Calculated properties

Ba₂IrZnN (space group P4/mmm, #123) was studied in HSE06 (remark: doubtful: it includes the strain energy of another functional's geometry), where its ΔHf equals -0.4 eV per atom. Experimentally, AgAlSe2 (I-42d) has a volume of 23.83 Å³/atom (diffraction). Within SCAN+rVV10, AgAlSe₂ (space group R3̄m, #166) is found to have a mean atomic volume of 23 Å³/atom. Within LDA, Rb₂CdF₂I₂ (space group I4/mmm, #139) (-1% biaxial strain in the (001) plane) is found to have a theoretical energy gap of 2.2 eV. Within GGA-PBEsol, K2MgCdSb2 (space group P-4m2) (remark: without LO-TO splitting) is found to have a highest-frequency Γ mode without LO–TO splitting of 238 1/cm.